When Sc2InN3 (P4/mmm, #123) is calculated with AM05, the computed largest gap near E_F is 0.228 eV and the computed energy separation between the highest filled and lowest empty states is 0.228 eV.

When scheelite-type SrMoO4 is calculated with HSE06, the computed largest gap near E_F is 5.213 eV and the computed energy separation between the highest filled and lowest empty states is 5.213 eV.

When molybdenum-site gallium in scheelite-type CaMoO4 (sublattice concentration 1/4) is calculated with r2SCAN+rVV10, the computed largest gap near E_F is 2.556 eV and the computed energy separation between the highest filled and lowest empty states is 0.031 eV. Measurements on undoped CaMoO4 (I41/a) find a band gap of 4.76 eV (single crystal, optical absorption edge).

We ran PBE0 on strontium-site calcium (14-fold site) in Sr5Bi2O2 (P4/mmm, #123) (sublattice concentration 1/20) and found that its computed largest gap near E_F is 1.919 eV and its computed energy separation between the highest filled and lowest empty states is 1.919 eV.